SiSn [P3m1, no. 156] by PET-OMAD-S (machine-learned potential) (remark: without LO-TO splitting) => highest Γ-point phonon frequency 435 1/cm
Hf2ZrTiSi4 [Pm], -1.5% biaxial strain in the (100) plane by PBE => density of states N(E) averaged over approximately E_F ± 0.2 eV 0.267 states/eV per atom
1T-PtSe2 [P-3m1] by LDA (remark: doubtful) => density of states N(E) averaged over approximately E_F ± 0.2 eV 0.245 states/eV per atom, average v_F 4.525 10⁵ m/s
ZnGeN₂ [R3m, no. 160] by PBE+D3(BJ) => mean atomic volume 11.7 Å³ per atom [expt.: ZnGeN2 (Pna21): volume 11.40 Å³/atom (diffraction)]
Na4SiO4 [P-1], -2% uniaxial strain along [010] by PBE => mean atomic volume 13.2 Å³ per atom [expt.: unstrained Na4SiO4 (P-1): volume 12.71 Å³/atom (diffraction)]
Cd₄Hg₂SSe₅ [P3m1, no. 156], +1.6% biaxial (112̄0) strain at constant perpendicular cell length by PET-OMAD-S (machine-learned potential) => strain energy 4.942 meV atom⁻¹, average in-plane normal stress (+ tensile, − compressive) 1.726 GPa
Cu3Ge [P-6m2], -1.5% biaxial strain in the (0001) plane by PBEsol (remark: doubtful) => strain energy 4.360 meV atom⁻¹
CuTe [F-43m] by WC => density of states N(E) averaged over approximately E_F ± 0.2 eV 0.719 states/eV per atom, average v_F 6.425 10⁵ m/s
TaWTe₄ [P6̄m2, no. 187], biaxial ε_∥ = -3%, (0001) plane by LDA (VWN) => density of states N(E) averaged over approximately E_F ± 0.2 eV 0.725 states/eV per atom
TaNbC [P3̄m1, no. 164], biaxial ε_∥ = -1.5%, (112̄0) plane by PBE (remark: without LO-TO splitting) => highest Γ-point phonon frequency 667 1/cm
AlVO₂Se₂ [Cmmm, no. 65], lattice fixed to that of AlTaO₂Se₂ by PBEsol => net magnetic moment μ 0.16 μ_B/atom
CoPdGe₂Si₂ [R3̄m, no. 166] by PBEsol => density 6.751 g/cm³, ⟨d_NN⟩ 2.367 Å, a 3.899 Å, c lattice constant 20.56 Å, mean bond length between the Pd site and its 8 nearest neighbours 2.558 Å
Cd4SSe2Te [P3m1] by r²SCAN => mean atomic volume 29.5 Å³ per atom
HfWV₂O₈ [Cmm2, no. 35] by PBEsol => density 7.551 g/cm³, ⟨d_NN⟩ 1.937 Å, a 6.548 Å, b 6.661 Å, c lattice constant 5.971 Å, mean bond length between the V site and its 6 nearest neighbours 1.975 Å
Sr₂TiNbO₆ [P4/mmm, no. 123] by PBEsol => E_form -3.11 eV per atom
V2SSe2 [P-3m1], at 3 GPa by PBE+D3(BJ) => net magnetic moment μ 0.00 μ_B/atom